Crystal; Space group; Case; observed; Method; Result
Ba2InSbSe5; Cmc21; -; -; r2SCAN+rVV10; net spin moment 0.0 μ_B/atom
Rb2BeO2; P21/c; -; -; DFT (r2SCAN); theoretical smallest valence-to-conduction band separation at the same k-point 3.18 eV
BaPdP; No. 14; (100) surface; -; DFT (r2SCAN); VBM depth below vacuum 1.1 eV
Li3AgRe4O8F16; No. 25; -; -; r2SCAN+rVV10; "density 5.23 g/cm³; energy relative to the most stable decomposition products 24 meV/atom; cohesive energy per atom 4.66 eV per atom"
Ni Σ5(100) twist grain boundary co-doped with Bi and Cl; -; -; -; our DFT code (PBE); "EGB -0.309 J/m^2; ΔE_seg -1.37 eV per solute; embrittling energy 2.48 eV per solute"
F|Ge2|F at +3% strain with 5×10¹² electrons per cm²; -; -; -; VASP (PBE, rigid bands); band gap change due to the Stark effect -12 meV
La3WO6(BO3); No. 173; -; -; DFT (r2SCAN); "density 6.60 g/cm³; energy relative to the most stable decomposition products -17 meV/atom; cohesive energy per atom 7.00 eV per atom"
LuTcO5; No. 82; -; -; r2SCAN+rVV10; volume 15 Å³/atom
Pt2GaSn2; No. 194; -; -; DFT (r2SCAN); volume 20 Å³/atom
ThCr2Si2-type BaNi2As2; -; (101) surface, spin polarization neglected; -; DFT (r2SCAN); vacuum work function 4.1 eV
KI; Fm-3m; -; volume 43.78 Å³/atom (diffraction); r2SCAN+rVV10; volume 43 Å³/atom
epsilon-Cu3Sb; No. 59; -; Cu3Sb (phase not stated): formation enthalpy -2.5 kcal/mol, or -0.0271 eV/atom (298 K); DFT (r2SCAN); formation energy from the elements 0.1 eV per atom
Ca3Cu2Si2; No. 71; (001) surface; -; DFT (r2SCAN); specific surface energy 0.5 J/m^2
LaFe2Ge2; No. 139; (001) surface; -; RPBE; "ΔE_C (RPBE) 2.96 eV; ΔE_O (RPBE) -0.74 eV; carbon adsorption energy minus oxygen adsorption energy calculated with the RPBE functional 3.70 eV"
KNaMg2Cl6; No. 146; -; -; r2SCAN+rVV10; "density 2.34 g/cm³; energy relative to the most stable decomposition products 37 meV/atom; cohesive energy per atom 3.55 eV per atom"
CsCo2O4; No. 82; -; -; r2SCAN+U; volume 20 Å³/atom